ordered Si0.5Sn0.5 (Pmma), -2.4% (001) biaxial strain by PET-MAD-S 1.6 (machine-learned potential) → volume 26.3 Å³ per atom
MoMn (Pm-3m) by PBEsol → volumetric mass density 9.719 g cm⁻³, mean NN distance 2.558 angstrom, lattice constant a 2.954 angstrom, shortest interatomic distance involving Mo 2.558 angstrom
YScGaN3 (P3m1) by PBEsol → lowest zone-center optical phonon frequency (negative if imaginary) 63.59 cm-1
Al4SbN3 (Cm) by r2SCAN → average Sb-site bond length (4 nearest neighbors) 2.762 angstrom
La3Ta2N3O4 (I-4m2), -2.25% uniaxial strain along [110] by PET-OMat-S (machine-learned potential) → volume 14.3 Å³ per atom
CuGa5Se8 (P-42m), -1.2% uniaxial strain along [110] by PBEsol → lattice constant a 5.411 angstrom, c-axis lattice parameter 11.13 angstrom, volumetric mass density 5.321 g cm⁻³, mean NN distance 2.412 angstrom, d_min(Se–first shell) 2.393 angstrom, first-shell Se bond distance (max.) 2.486 angstrom
ordered Si0.5Ge0.5 (I-4m2) by PBE (remark: without LO-TO splitting) → highest Γ-point phonon frequency 461 cm-1; vs experiment: Si0.5Ge0.5 (diamond-type random alloy, Fd-3m): highest zone-centre phonon = 490 cm⁻¹ (film, 300 K, Raman scattering)
delta-niobium nitride by PBE (remark: doubtful: differences from other cells or methods may come from unequal k-meshes, smearings or other settings) → enthalpy of formation -0.98 eV per atom; vs experiment: NbN (phase not stated): formation enthalpy = -236.4 kJ/mol (298.15 K)
ordered InSb0.25As0.75 (P-43m) by RPBE → volume 32.9 Å³ per atom
Li2AuSn (F-43m) by PBEsol → volume 16.7 Å³ per atom; vs experiment: volume = 16.68 Å³/atom (diffraction)
ZrTaC2 (R-3m), sheared by +4.5% between the [1-100] and [0001] axes by PBEsol → electronic density of states near the Fermi level (within about 0.2 eV) 0.272 states/eV per atom, average Fermi velocity 7.391 10⁵ m/s
Si8C7Ge (Pm), uniaxial [001] strain of +0.75% by PBE → lattice constant a 7.643 angstrom, lattice parameter b 3.146 angstrom, c-axis lattice parameter 7.726 angstrom, volumetric mass density 3.414 g cm⁻³, mean NN distance 1.926 angstrom, d_min(C–first shell) 1.872 angstrom
IrRh (P-3m1) by PBEsol → electronic density of states near the Fermi level (within about 0.2 eV) 1.427 states/eV per atom
Ta2TiVB4 (P2/m) by PBEsol → enthalpy of formation -0.53 eV per atom
ordered Mg0.4Zn0.6O (R3m) by rigid-ion Morse (force field) → elastic constant C44 29.93 GPa
PbSi2CGe2 (P3m1) by PBEsol → electronic density of states near the Fermi level (within about 0.2 eV) 0.286 states/eV per atom